Q: What does WC give for ordered Mg<sub>0.25</sub>Cd<sub>0.25</sub>Zn<sub>0.5</sub>S (Amm2, #38)?
A: The electron effective mass m* is 0.17 m₀.

Q: What does PBE+D3(BJ) give for ZrPtS<sub>4</sub> (P2/m, #10) (remark: doubtful)?
A: The average high-frequency dielectric constant is 13.85 and the directionally averaged long-wavelength refractive index is 3.722.

Task: estimate the PET-OMat-S (machine-learned potential) result for CoSi (P63/mmc).
Answer: total energy with respect to the P213 structure 680.6 meV/atom

Q: What does CHGNet 0.3.0 (machine-learned potential) give for an atomically thin sheet of BiScSeTe<sub>2</sub> (uniaxial strain of +1.2% parallel to the shortest primitive vector)?
A: The E<sub>strain</sub> is 0.253 meV/atom and the uniaxial stress (tension positive) is 0.215 N/m.

Q: What does GLLB-SC give for ordered In<sub>0.5</sub>Ga<sub>0.5</sub>N (P3m1, #156) (-0.5% [0001] uniaxial strain)?
A: The electron effective mass m* is 0.10 m₀.

Q: What does r²SCAN give for MnBi<sub>2</sub>SnO<sub>6</sub> (Cm, #8) (remark: doubtful: it includes the strain energy of another functional's geometry)?
A: The ΔH<sub>f</sub> is -1.49 eV per atom.

Q: What does r2SCAN+D4 give for ordered CdS<sub>0.5</sub>Se<sub>0.5</sub> (P4/mmm, #123) (+0.8% [001] uniaxial strain)?
A: The lowest zone-centre optic mode frequency (negative when imaginary) is 46.07 1/cm.

Q: What does PET-OMat-S (machine-learned potential) give for Ni<sub>3</sub>AgAl<sub>4</sub> (Cmmm, #65)?
A: The V/N is 13.1 Å^3/atom.

Q: What does GGA-PBE give for Al4AsSb3 (P3m1)?
A: The mass per unit volume is 3.988 g cm⁻³, the average nearest-neighbor distance ⟨d<sub>NN</sub>⟩ is 2.615 Å, the cell parameter a is 4.309 Å, the c-axis lattice parameter is 14.19 Å and the average nearest-neighbor distance at the 4-coordinate Al site is 2.647 Å.

Task: estimate the rigid-ion Morse (force field) result for ScAlO<sub>3</sub> (R3c, #161).
Answer: V/N 10.0 Å^3/atom
Measurements on ScAlO3 (Pnma) find a volume of 9.30 Å³/atom (293 K, diffraction).

Q: What does HSE06+D3(BJ) give for Mg2CdHg3O6 (R3) (+2% biaxial strain in the (0001) plane)?
A: The theoretical bandgap is 0.67 eV.

Q: What does DFT-LDA give for BiNbSe<sub>4</sub> (P-6m2, #187)?
A: The V/N is 23.8 Å^3/atom.

Task: estimate the HSE06@PBE result for wurtzite BN (+1.5% [0001] uniaxial strain).
Answer: theoretical bandgap 6.55 eV
In experiments on unstrained BN (hexagonal, P63/mmc), the band gap is 6.0 eV (direct).

Task: estimate the GGA-PBEsol result for LiAg<sub>6</sub>Cd (P4/mmm, #123).
Answer: DOS within ~0.2 eV of E<sub>F</sub> 0.290 states/eV per atom

Q: What does PET-OMAD-S (machine-learned potential) give for Ti<sub>2</sub>NbN<sub>3</sub> (I4/mmm, #139)?
A: The ΔH<sub>f</sub> is -1.69 eV per atom.

Q: What does LDA (VWN) give for GaBP<sub>2</sub> (P-6m2, #187)?
A: The theoretical lowest direct band-gap energy E<sub>dir</sub> is 0.297 eV.

Q: What does SevenNet-0 (machine-learned potential) give for BaSrZr2O6 (P-6m2) (remark: without LO-TO splitting)?
A: The highest phonon wavenumber at q = 0 (without LO–TO splitting) is 641 1/cm.

Task: estimate the GGA-PBE result for BaCaF4 (P4/mmm) (+2% biaxial strain in the (001) plane).
Answer: electron effective mass m* 0.59 m₀

Q: What does DFT-LDA give for Ta<sub>2</sub>MoGa (Fm-3m, #225) (constrained to the Ta<sub>2</sub>MoLi lattice)?
A: The DOS at E<sub>F</sub> is 1.271 states/eV per atom and the mean Fermi velocity ⟨v<sub>F</sub>⟩ is 2.945 10⁵ m/s.

Task: estimate the GGA-PBE result for SnOS (P4/nmm) (remark: doubtful: it includes the strain energy of another functional's geometry).
Answer: ΔH<sub>f</sub> -0.58 eV per atom

Task: estimate the GGA-PBEsol result for MoZrC<sub>2</sub> (P3m1, #156).
Answer: mass per unit volume 6.776 g cm⁻³, average nearest-neighbor distance ⟨d<sub>NN</sub>⟩ 2.110 Å, cell parameter a 3.658 Å, c-axis lattice parameter 8.932 Å and average nearest-neighbor distance at the 4-coordinate Zr site 2.155 Å

Q: What does GGA-PBE give for V<sub>3</sub>Mn<sub>3</sub>Sn<sub>2</sub> (Pm, #6) (-1% [010] uniaxial strain) (remark: doubtful)?
A: The DOS within ~0.2 eV of E<sub>F</sub> is 0.687 states/eV per atom, the spin polarisation near the Fermi level is 10.56 % and the largest atomic spin magnetic moment is 2.255 μB.

Q: What does DFT-LDA give for TiO2 (P3221) (on the lattice of SnO2)?
A: The reciprocal of the direction-averaged inverse hole effective mass is 1.891 m₀.
As measured, unstrained TiO2 (anatase, I41/amd) has a hole mass of 0.8 m_e (298 K).

Q: What does DFT-LDA give for HfCd<sub>2</sub> (Fd-3m, #227) (constrained to the HfZn<sub>2</sub> lattice)?
A: The DOS within ~0.2 eV of E<sub>F</sub> is 1.149 states/eV per atom.

Task: estimate the GGA-PBE result for Ba<sub>6</sub>In<sub>5</sub>N (R-3c, #167) ((11-20) in-plane biaxial strain of -3.6%, no out-of-plane cell relaxation).
Answer: theoretical bandgap 0.00 eV

Q: What does PET-OMat-S+D3(BJ) (machine-learned potential) give for MgZn5O6 (P3m1)?
A: The V/N is 12.1 Å^3/atom.

Q: What does GW (G0W0 from PBE) give for KNbO<sub>3</sub> (Pm-3m, #221) ([111] axis strained by -2.4%, remaining dimensions unchanged)?
A: The theoretical bandgap is 2.43 eV.

Q: What does MACE-MPA-0 (machine-learned potential) give for Pb4AlRuTa2O12 (I4/mmm)?
A: The elastic tensor component C<sub>44</sub> is 68.97 GPa.

Q: What does PET-OMat-S (machine-learned potential) give for Ga<sub>4</sub>Al<sub>4</sub>N<sub>7</sub>Sb (Cm, #8)?
A: The V/N is 12.9 Å^3/atom.

Task: estimate the PET-OMat-S (machine-learned potential) result for HfWGe2Si2 (C2).
Answer: ΔH<sub>f</sub> -0.23 eV per atom

Task: estimate the GGA-PBEsol result for NiAl<sub>2</sub> (C2/m, #12) ((001)-plane biaxial strain: -2.25%).
Answer: longest Ni bond length in the first coordination shell 2.828 Å and strain component in the direction normal to (001) 2.040 %

Task: estimate the HSE result for NbO2 (Pa-3).
Answer: theoretical bandgap 0.00 eV
Experimentally, NbO2 (I41/a) has a band gap of 0.88 eV.